* MgZn₅O₆ (P3̄m1): optB88-vdW theoretical widest DOS gap near the Fermi level E_F 1.272 eV, theoretical E_gap (HOMO-LUMO) 1.272 eV
* ordered Cd₀.₂₅Zn₀.₇₅O (P3m1), point defect Vac_O⁰ (site 3 of 4), supercell size: 32 atoms: HSE06@PBE theoretical widest DOS gap near the Fermi level E_F 1.985 eV, theoretical E_gap (HOMO-LUMO) 1.985 eV [observed: Cd0.25Zn0.75O (alloy, P63mc): band gap 2.46 eV (film, near-band-edge luminescence)]
* In₂GaAlN₄ (I4̄), point defect Cd_Ga, substitution level 1/4: HSE06+D4 (remark: doubtful) theoretical widest DOS gap near the Fermi level E_F 0.818 eV, M_tot per cell 1 Bohr magnetons
* SnSi4C5 (P3m1), neutral Si-on-Sn antisite, 40-atom cell: HSE03 theoretical widest DOS gap near the Fermi level E_F 1.590 eV, theoretical E_gap (HOMO-LUMO) 1.590 eV
* ordered AlSe₀.₅S₀.₅ (Pmn2₁): HSE06 theoretical widest DOS gap near the Fermi level E_F 2.519 eV, theoretical E_gap (HOMO-LUMO) 2.519 eV
* HfZr2TiO8 (P-42m): r2SCAN0 theoretical widest DOS gap near the Fermi level E_F 6.179 eV, theoretical E_gap (HOMO-LUMO) 6.179 eV
* ordered In₀.₂₅Ga₀.₇₅Se (P3m1), point defect Te_Se (site 4 of 4), substitution level 1/16: rev-vdW-DF2 theoretical widest DOS gap near the Fermi level E_F 0.387 eV, theoretical E_gap (HOMO-LUMO) 0.387 eV
* ordered Ga₀.₅Al₀.₅As (Cm), point defect Vac_As⁰ (site 6 of 8), supercell size: 32 atoms: PBEsol theoretical widest DOS gap near the Fermi level E_F 0.234 eV, theoretical E_gap (HOMO-LUMO) 0.000 eV
* Cd₃Hg₂S₄Se (Cm), point defect Sᵢ⁰, supercell size: 30 atoms: PBE theoretical widest DOS gap near the Fermi level E_F 0.201 eV, theoretical E_gap (HOMO-LUMO) 0.023 eV
* ordered MgS₀.₅Se₀.₅ (P4̄m2), point defect As_Se, substitution level 1/8: B3LYP theoretical widest DOS gap near the Fermi level E_F 2.555 eV, theoretical E_gap (HOMO-LUMO) 0.000 eV, M_tot per cell 1 Bohr magnetons, largest local spin magnetic moment μ_spin 0.327 Bohr magnetons
* N-phase NaNbO₃, point defect P_O, substitution level 1/18: HSE06+D3(BJ) theoretical widest DOS gap near the Fermi level E_F 0.801 eV, theoretical E_gap (HOMO-LUMO) 0.000 eV [observed: undoped NaNbO3 (perovskite, Pbcm): band gap 3.3 eV]
* K2PtS2 (C2/m), Ga substituting for Pt, 1 in 7: LDA theoretical widest DOS gap near the Fermi level E_F 1.224 eV, theoretical E_gap (HOMO-LUMO) 0.000 eV